Computed values

Crystal	Symmetry	System	Theory	Remark	Result	measured
B20 GeRu	-	-	PBEsol	-	formation energy -0.33 eV per atom	-
CoFeMnPt	#47	-	PBEsol	not the ground state	magnetic moment 1.03 μB per atom	-
GeTiO4	Pmmm	on the lattice of GeSiO4	HSE06	-	calculated smallest direct gap 3.559 eV	-
AlAsInP	#25	at 1 GPa	WC	-	volume 23.9 Å³ per atom	-
CaCu5-type lanthanum pentanickel	#191	at 16 GPa	vdW-DF	-	density of states within about 0.2 eV of the Fermi level 1.205 states/eV per atom	-
HfO₈Ti₃	#12	-	PBE	-	mean distance from the Ti site to its 6 nearest neighbours 1.984 Å	-
SnSSe	P63mc	+0.75% biaxial strain in the (0001) plane	PBE+D3(BJ)	-	lattice constant a 3.779 Å; lattice constant c 11.85 Å; density 5.208 g/cm³; mean distance to the nearest neighbour 2.651 Å; shortest distance from S to its first shell of neighbours 2.624 Å; longest distance from S to its first shell of neighbours 2.624 Å	-
SSe₅Sn₂Ti	#156	+3% uniaxial strain along [11-20], other dimensions held	HSE03	-	calculated smallest direct gap 0.767 eV	-
ZrWO4	P2/c	-	CHGNet 0.3.0 (machine-learned potential)	-	shear modulus (Hill average) 24.40 GPa; Young's modulus (Hill average) 69.02 GPa; Poisson's ratio (Hill average) 0.414; longitudinal speed of sound in a polycrystal 5.069 km/s; transverse speed of sound in a polycrystal 1.937 km/s; elastic Debye temperature 268.7 K	-
CdS₂Se₂Zn₃	#156	-	PBE	doubtful	mean electronic relative permittivity 6.838	-
fcc platinum	-	-	LDA	-	volume 14.7 Å³ per atom	volume 15.08 Å³/atom (diffraction)
GaBN2	P-6m2	-	r2SCAN+rVV10	doubtful: two programs disagree under rev-vdW-DF2	lattice constant c 6.749 Å	-
Al₄InP₅	#160	-3% uniaxial strain along [0001]	PBEsol	doubtful: the differences between the cells may be largely numerical noise or rounding	electron effective mass 0.34 electron masses	-
FeNiB2	Amm2	-	SevenNet-0 (machine-learned potential)	-	volume 8.0 Å³ per atom	-
Hg₂SeTe	#160	-	PBEsol+D3(BJ)	doubtful: it includes the strain energy of another functional's geometry	energy relative to the P-4m2 structure 3.61 meV/atom	-
ilmenite CoMnO₃	-	-	PBEsol	-	volume 9.1 Å³ per atom	-